costibite (CoSbS), at 7.5 gigapascals / DFT-PBEsol / first-shell S bond distance (max.): 2.510 angstrom / relative change in volume ΔV/V0: -4.919 %
CdO (space group #216), -1% equibiaxial strain in (110) / MACE-MPA-0 (machine-learned potential) / atomic volume: 16.9 Å³/atom [lab value: unstrained CdO (Fm-3m): volume 12.94 Å³/atom (diffraction)]
R-Nb2O5 (space group #12), uniaxial strain ∥ [100]: -1% / DFT-PBE / calculated E_gap: 2.18 eV [lab value: unstrained Nb2O5 (phase not stated): band gap 3.4 eV (approximate)]
Al3P2As (space group #156), -1.6% equibiaxial strain in (0001) / DFT-PBEsol / ε⊥ (normal to the (0001) plane): 0.910 %
TiCrC2 (space group #166) / MACE-MPA-0 (machine-learned potential) / polycrystalline shear modulus in the Voigt-Reuss-Hill approximation: 167.7 GPa / Young's modulus (Voigt–Reuss–Hill average): 418.4 GPa / single-crystal elastic constant C11: 464.1 GPa / single-crystal elastic constant C12: 158.2 GPa / single-crystal elastic constant C13: 182.0 GPa / single-crystal elastic constant C33: 519.6 GPa
SnSi7C4Ge4 (space group #156), at 20 gigapascals / GFN1-xTB (tight binding) (remark: doubtful: the cells may differ in a second way, such as a distortion that only some of them made, so their differences needn't come from the stated change) / atomic volume: 13.8 Å³/atom
Au3Zn (space group Pm-3m) / DFT (LDA) / atomic volume: 16.0 Å³/atom [lab value: Au3Zn (Cmce): volume 16.26 Å³/atom (diffraction)]
KBiHf2Se6 (space group P4/mmm) / LAK (remark: doubtful: it includes the strain energy of another functional's geometry) / formation energy: -0.87 eV atom⁻¹
SnSi5 (space group P3m1), -1% biaxial strain in the (0001) plane / DFT (LDA) / atomic volume: 21.4 Å³/atom
Ba4TeSe3 (space group #221) / DFT (LDA) / bulk elastic modulus: 42 GPa
cubic Co3O4, at 4.5 gigapascals / mBJ / largest atomic spin magnetic moment: 3.064 Bohr magnetons [lab value: Co3O4 (Fd-3m) at ambient pressure: ordered moment 3.25 μB (for Co, 4.2 K, Co2+ site)]
rock salt TiN, [110], [001] shear strain component = +1.8% / WC / calculated E_gap: 0.00 eV [lab value: unstrained TiN (rock-salt (B1), Fm-3m): band gap 0 eV (a metal, no gap)]
Pb2NiWO6 (space group Fm-3m), -1% uniaxial strain along [001] / DFT-r2SCAN / volumetric mass density: 9.997 g/cc / mean nearest-neighbour distance: 2.109 angstrom / min. Pb–1NN distance: 2.801 angstrom / first-shell Pb bond distance (max.): 2.820 angstrom / average Poisson strain: 0.343 %
ZrSnSSe3 (space group P3m1), +1.2% biaxial strain in the (0001) plane / r2SCAN+D3(BJ) / harmonic average of the effective mass of holes over crystal directions: 0.697 mₑ / E(ε) − E(0): 3.133 meV/atom / mean biaxial stress (tension positive): 1.664 GPa
IrCuAl3 (space group #156), -1.2% equibiaxial strain in (10-10) / DFT-PBE / atomic volume: 15.4 Å³/atom
HfO2 (space group #12) / vdW-DF2 / average electron effective mass: 2.11 mₑ